formula; symmetry; case; theory; result; experiment
TiNb₂Mo₃; Cmmm; -; PET-MAD-S 1.6 (machine-learned potential); "Hill-averaged shear modulus GH 47.78 GPa; E_Hill 129.5 GPa; νH 0.355; longitudinal wave velocity of the polycrystalline aggregate 4.946 km s⁻¹; polycrystalline shear wave velocity 2.345 km s⁻¹; elastic-constant Debye temperature TD 307.9 K"; -
Y3O2; R-3m; on the lattice of Y3N2; DFT (r2SCAN); "Hill-averaged shear modulus GH 46.33 GPa; E_Hill 116.8 GPa; elastic constant C11 158.5 GPa; elastic constant C12 62.04 GPa; elastic constant C13 40.36 GPa; elastic constant C33 134.6 GPa"; -
Mo₃GaC₂; P6₃/mmc; -; SevenNet-0 (machine-learned potential); "Hill-averaged shear modulus GH 44.46 GPa; E_Hill 125.6 GPa; elastic constant C11 281.8 GPa; elastic constant C12 201.4 GPa; elastic constant C13 224.8 GPa; elastic constant C33 300.0 GPa"; -
LiUFe₄As₄; Cmmm; -; PET-OMat-S (machine-learned potential); "Hill-averaged shear modulus GH 50.96 GPa; E_Hill 131.7 GPa; νH 0.293; longitudinal wave velocity of the polycrystalline aggregate 4.593 km s⁻¹; polycrystalline shear wave velocity 2.486 km s⁻¹; elastic-constant Debye temperature TD 331.5 K"; -
Zn₃Al₂O₆; R3m; -; MACE-MPA-0 (machine-learned potential); "Hill-averaged shear modulus GH 55.44 GPa; E_Hill 149.6 GPa; elastic constant C11 233.5 GPa; elastic constant C12 144.8 GPa; elastic constant C13 105.5 GPa; elastic constant C33 308.7 GPa"; -
ordered Si₀.₅Sn₀.₅; P6₃mc; -; DFT (r2SCAN); "Hill-averaged shear modulus GH 42.38 GPa; E_Hill 104.2 GPa; elastic constant C11 125.9 GPa; elastic constant C12 38.82 GPa; elastic constant C13 27.02 GPa"; -
HfTaGaC; P3̄m1; -; PET-MAD-S 1.6 (machine-learned potential); "Hill-averaged shear modulus GH 105.4 GPa; E_Hill 259.5 GPa; elastic constant C11 277.1 GPa; elastic constant C12 83.71 GPa; elastic constant C13 107.0 GPa; elastic constant C33 300.9 GPa"; -
Ni₆RhCo; P4/mmm; -; MACE-MPA-0 (machine-learned potential); "Hill-averaged shear modulus GH 98.39 GPa; E_Hill 256.5 GPa; elastic constant C11 369.4 GPa; elastic constant C12 108.5 GPa; elastic constant C13 176.1 GPa; elastic constant C33 295.2 GPa"; -
cubic KTaO₃; -; starting from the Pm-3m structure; WC; "Hill-averaged shear modulus GH 128.3 GPa; E_Hill 317.8 GPa; elastic constant C11 454.3 GPa; elastic constant C12 76.33 GPa; elastic constant C44 98.56 GPa"; shear modulus 124 GPa, Young's modulus 316 GPa, C11 431 GPa (cubic, single crystal, 298 K), C12 102.7 GPa (cubic perovskite, single crystal, Brillouin scattering), C44 107.1 GPa
Ta₆W₅Mo; Immm; -; MACE-MPA-0 (machine-learned potential); "Hill-averaged shear modulus GH 91.76 GPa; E_Hill 249.1 GPa; νH 0.357; longitudinal wave velocity of the polycrystalline aggregate 4.924 km s⁻¹; polycrystalline shear wave velocity 2.320 km s⁻¹; elastic-constant Debye temperature TD 302.0 K"; -
Ni₂AuCuN; P4/mmm; -; PET-OMat-S (machine-learned potential); "Hill-averaged shear modulus GH 62.93 GPa; E_Hill 169.5 GPa; elastic constant C11 302.8 GPa; elastic constant C12 156.7 GPa; elastic constant C13 125.6 GPa; elastic constant C33 253.9 GPa"; -
Ti₄Ir₂Si₃Ge; Immm; -; PET-OMat-S (machine-learned potential); "Hill-averaged shear modulus GH 98.75 GPa; E_Hill 248.2 GPa; maximum zone-centre vibrational frequency of the computational cell 482.4 cm-1; energy per atom referenced to the Amm2 atomic arrangement -1.900 meV/atom; νH 0.256; longitudinal wave velocity of the polycrystalline aggregate 6.102 km s⁻¹"; -